compound, space group, theory, average volume per atom [Å^3/atom], expt.
scheelite-type lead tungstate, I41/a, SevenNet-0 (machine-learned potential), 15.8, volume 14.91 Å³/atom (diffraction)
NaCl-type cesium fluoride, -, RPBE, 30.4, volume 27.11 Å³/atom (diffraction)
Fe2PtPd, I4/mmm, PET-OMat-S (machine-learned potential), 13.1, -
ordered Li2ScTa0.5Nb0.5S4, C2/m, GGA-PBE, 16.9, -